crystal & symmetry & case & measured & theory & remark & result \\
\hline
orthorhombic ordered In$_{0.75}$Al$_{0.25}$Sn & Cmmm & - & - & HSE06 & doubtful: it includes the strain energy of another functional's geometry & E$_{form}$ 0.12 eV atom⁻¹ \\
monoclinic MnFe$_{5}$CoGe & P2/m & (100) in-plane biaxial strain of +2% & - & PBEsol & - & spin polarization around the Fermi energy 1.53 %; maximum site-projected spin moment 2.432 μ_B; E$_{strained}$ − E$_{unstrained}$ 11.66 meV per atom; average in-plane stress (σ$_{xx}$ + σ$_{yy}$)/2 (tensile > 0) 8.035 GPa \\
trigonal NiGe$_{4}$ & P3$_{1}$21 & (0001) in-plane biaxial strain of +1% & - & r2SCAN & - & (0001) out-of-plane strain -0.659 % \\
CrPdNi2 & F222 & - & - & MACE-MPA-0 (machine-learned potential) & - & Hill-averaged shear modulus G$_{H}$ 87.35 GPa; Young's modulus (Voigt–Reuss–Hill average) 223.3 GPa; largest normal-mode wavenumber at the simulation cell's Brillouin-zone center 254.4 cm⁻¹; Poisson's ratio (Voigt–Reuss–Hill average) 0.278; speed of sound (longitudinal, polycrystalline) 5.589 km s⁻¹; shear sound speed (polycrystalline) 3.098 km s⁻¹ \\
Heusler FeCo$_{2}$Ge & - & - & formation enthalpy = -0.1202 eV/atom (powder, 298 K, high-temperature direct synthesis calorimetry) & RPA@PBEsol & doubtful: it includes the strain energy of another functional's geometry & E$_{form}$ -0.16 eV atom⁻¹ \\
AlB2-type tantalum diboride & - & -1% uniaxial deformation along [0001] & - & WC & - & N(E) within ~0.2 eV of E$_{F}$ 0.328 states/eV per atom; average Fermi velocity 8.820 10⁵ m/s \\
B20 CoSi & P213 & -1.5% biaxial strain in the (110) plane & - & r2SCAN & - & E$_{strained}$ − E$_{unstrained}$ 7.292 meV per atom; average in-plane stress (σ$_{xx}$ + σ$_{yy}$)/2 (tensile > 0) -7.436 GPa \\
orthorhombic ordered In$_{0.5}$Al$_{1.5}$NP & Cmm2 & - & - & LDA & doubtful: it includes the strain energy of another functional's geometry & E$_{form}$ -0.65 eV atom⁻¹ \\
triclinic ordered Na$_{2}$Li$_{2}$Hf$_{0.5}$Ti$_{0.5}$O$_{4}$ & P$\bar{1}$ & - & - & r2SCAN & doubtful & average electron effective mass 2.28 m_e \\
YNbN2 & P3m1 & P3m1 order with 25% unlike pairs & - & PBEsol+DMFT & - & largest local d moment surviving at long times in the paramagnet 0.074 μ_B; largest equal-time local magnetic moment of any d shell 1.595 μ_B; mass enhancement factor 1.095 \\
CuCo2Sn2 & Pmma & - & - & LDA & doubtful: it includes the strain energy of another functional's geometry & E$_{form}$ -0.16 eV atom⁻¹ \\
tetragonal YRh$_{2}$P$_{2}$ & P4/nmm & - & - & r2SCAN & - & volume 15.9 Å³/atom \\
tetragonal Ba$_{2}$FeZnN & P4/mmm & - & - & SevenNet-l3i5 (machine-learned potential) & not the ground state & volume 25.3 Å³/atom \\
zinc blende magnesium telluride & - & at 1.5 gigapascals & MgTe (F-43m) at ambient pressure: band gap = 3.5 eV (quoted in the Experimental column of Table 1) & PBEsol & - & calculated band-gap energy 2.52 eV \\
orthorhombic Nb$_{11}$Ta & Cmmm & at 9 gigapascals & - & MACE-MPA-0 (machine-learned potential) & - & volume 17.4 Å³/atom \\
orthorhombic ordered CsMg$_{0.5}$Cd$_{0.5}$Sb$_{0.75}$As$_{0.25}$ & Fmm2 & at 1.5 gigapascals & - & HSE06 & - & calculated band-gap energy 0.87 eV \\